{"formula": "As₁₀Te₃", "sg": "R3̄m, rhombohedral", "case": "P = 3 GPa", "xc": "TM", "N(E) within ~0.4 eV of E_F [states/eV per atom]": 0.210}
{"formula": "L12-ordered Au₃Cu", "expt.": "volume = 15.58 Å³/atom (diffraction)", "xc": "EAM (force field)", "average volume per atom [Å³/atom]": 15.3}